DFT (LDA) predicts that ordered Ge0.25Si0.75O2 in C2 has a density of 2.881 g/cm³, a mean distance to the nearest neighbour of 1.623 Å, a lattice constant a of 6.946 Å, a lattice constant b of 6.934 Å, a lattice constant c of 6.817 Å and a β of the conventional cell of 90.22 °.
DFT-PBEsol predicts that ordered Mg0.4Cd0.2Zn0.4S in R3m has a density of 3.471 g/cm³, a mean distance to the nearest neighbour of 2.377 Å, a lattice constant a of 3.933 Å, a lattice constant c of 48.42 Å and a mean distance from the S site to its 4 nearest neighbours of 2.414 Å.
DFT-PBEsol predicts that BiFeO6Pb2 in P4/mmm has a density of 9.472 g/cm³, a mean distance to the nearest neighbour of 2.111 Å, a lattice constant a of 4.104 Å, a lattice constant c of 8.068 Å and a mean distance from the Bi site to its 6 nearest neighbours of 2.100 Å.
As measured, HfS2 (P-3m1) has a density of 6.03 g/cm³. DFT-PBE predicts that HfS2 in P42/nmc has a density of 6.506 g/cm³, a mean distance to the nearest neighbour of 2.539 Å, a lattice constant a of 4.389 Å, a lattice constant c of 6.427 Å and a mean distance from the S site to its 2 nearest neighbours of 2.539 Å.
Experimentally, Si2Zr3 (P4/mbm) has a density of 5.88 g/cm³ (U3Si2 type) and a = 7.09 Å (powder, Debye-Scherrer X-ray diffraction). DFT (r2SCAN) predicts that Si2Zr3 in P4/mbm has a density of 5.853 g/cm³, a mean distance to the nearest neighbour of 2.649 Å, a lattice constant a of 7.105 Å, a lattice constant c of 3.707 Å and a mean distance from the Zr site to its first shell of neighbours of 2.811 Å.
DFT-PBE predicts that Cd4O4PY in P4/mmm has a density of 6.214 g/cm³, a mean distance to the nearest neighbour of 2.344 Å, a lattice constant a of 4.658 Å, a lattice constant c of 7.804 Å and a mean distance from the P site to its 8 nearest neighbours of 2.816 Å.
PBE+D3(BJ) gives MoS2Se2V in P-6m2 a density of 5.691 g/cm³, a mean distance to the nearest neighbour of 2.438 Å, a lattice constant a of 3.217 Å, a lattice constant c of 12.01 Å and a mean distance from the V site to its 6 nearest neighbours of 2.363 Å.
DFT (r2SCAN) predicts that SiSn in Fm-3m has a density of 5.495 g/cm³, a mean distance to the nearest neighbour of 2.810 Å, a lattice constant a of 5.619 Å and a shortest distance from Sn to another atom of 2.810 Å.
DFT-PBE gives RuRhAl in I4mm a density of 9.266 g/cm³, a mean distance to the nearest neighbour of 2.569 Å, a lattice constant a of 2.886 Å and a mean distance from the Rh site to its 14 nearest neighbours of 2.810 Å.
In the lab, Sn3N4 (γ, spinel, Fd-3m) shows a density of 7.42 g/cm³. DFT-PBEsol predicts that Sn3N4 in P31c has a density of 5.789 g/cm³, a mean distance to the nearest neighbour of 2.030 Å, a lattice constant a of 9.105 Å, a lattice constant c of 6.587 Å and a mean distance from the Sn site to its 4 nearest neighbours of 2.041 Å.
DFT (LDA) predicts that AsP2ReTaW in Cm has a density of 12.92 g/cm³, a mean distance to the nearest neighbour of 2.450 Å, a lattice constant a of 6.482 Å, a lattice constant b of 6.497 Å, a lattice constant c of 8.552 Å and a β of the conventional cell of 100.9 °.
PBE+D3(BJ) predicts that HfZrNbSe6 in P3m1 has a density of 6.721 g/cm³, a mean distance to the nearest neighbour of 2.649 Å, a lattice constant a of 3.626 Å, a lattice constant c of 18.14 Å and a mean distance from the Se site to its 3 nearest neighbours of 2.649 Å.
In experiments on AlSb (F-43m), the density is 4.26 g/cm³ (cubic, 298 K) and a = 6.14 Å (zincblende, 298 K). DFT (r2SCAN) gives AlSb a density of 4.178 g/cm³, a mean distance to the nearest neighbour of 2.678 Å, a lattice constant a of 6.184 Å and a mean distance from the Sb site to its 4 nearest neighbours of 2.678 Å.
DFT (r2SCAN) gives Cu2ZnTiSe4 in I-42m a density of 5.252 g/cm³, a mean distance to the nearest neighbour of 2.418 Å, a lattice constant a of 5.631 Å, a lattice constant c of 11.09 Å and a mean distance from the Ti site to its 4 nearest neighbours of 2.422 Å.
DFT-PBEsol gives AlLi2Ti in Fm-3m a density of 2.545 g/cm³, a mean distance to the nearest neighbour of 2.659 Å, a lattice constant a of 6.141 Å and a mean distance from the Li site to its 8 nearest neighbours of 2.659 Å.
Experiment gives ScSe (Fm-3m) a = 5.398 Å (NaCl type, 298 K). PBE+D3(BJ) predicts that rock-salt ScSe has a density of 5.217 g/cm³, a mean distance to the nearest neighbour of 2.702 Å, a lattice constant a of 5.404 Å and a shortest distance from Sc to another atom of 2.702 Å.
As measured, Y (P63/mmc) has a density of 4.457 g/cm³ (hcp, 298 K) and a = 3.65 Å (hexagonal). DFT-PBEsol predicts that hcp Y in P63/mmc has a density of 4.731 g/cm³, a mean distance to the nearest neighbour of 3.475 Å, a lattice constant a of 3.595 Å, a lattice constant c of 5.575 Å and a mean distance from the Y site to its 12 nearest neighbours of 3.535 Å.
In experiments on PbSnO3 (phase not stated), the density is 8.1 g/cm³. DFT-PBE predicts that PbSnO3 in Amm2 has a density of 8.718 g/cm³, a mean distance to the nearest neighbour of 2.121 Å, a lattice constant a of 4.119 Å, a lattice constant b of 5.851 Å, a lattice constant c of 5.910 Å and a mean distance from the Sn site to its 6 nearest neighbours of 2.084 Å.
In experiments on Pt (Fm-3m), the density is 21.45 g/cm³ (pure) and a = 3.92 Å (fcc). DFT-PBEsol predicts that Pt in Fm-3m has a density of 21.55 g/cm³, a mean distance to the nearest neighbour of 2.770 Å, a lattice constant a of 3.918 Å and a mean distance from the Pt site to its 12 nearest neighbours of 2.770 Å.
Experimentally, GeTe (R3m) has a density of 6.2 g/cm³ (approximate). DFT-PBEsol gives GeTe in F-43m a density of 4.589 g/cm³, a mean distance to the nearest neighbour of 2.865 Å, a lattice constant a of 6.618 Å and a shortest distance from Ge to another atom of 2.865 Å.
DFT-PBEsol predicts that Si2TaTi in Cmmm has a density of 7.917 g/cm³, a mean distance to the nearest neighbour of 2.563 Å, a lattice constant a of 3.543 Å, a lattice constant b of 4.497 Å, a lattice constant c of 7.504 Å and a mean distance from the Ta site to its 12 nearest neighbours of 2.813 Å.
DFT-PBE gives Pd3Au3Sn2 in R-3m a density of 13.15 g/cm³, a mean distance to the nearest neighbour of 2.778 Å, a lattice constant a of 4.596 Å, a lattice constant c of 23.76 Å and a mean distance from the Au site to its first shell of neighbours of 3.046 Å.
DFT-PBE gives AlGa2N3 in Cc a density of 5.069 g/cm³, a mean distance to the nearest neighbour of 1.924 Å, a lattice constant a of 5.510 Å, a lattice constant b of 9.543 Å, a lattice constant c of 5.510 Å and a β of the conventional cell of 109.5 °.
When Al3Y (phase not stated) is measured, the density is 3.613 g/cm³ (X-ray density). DFT-PBE gives Al3Y in Fm-3m a density of 3.516 g/cm³, a mean distance to the nearest neighbour of 2.965 Å, a lattice constant a of 6.846 Å and a mean distance from the Al site to its 8 nearest neighbours of 2.965 Å.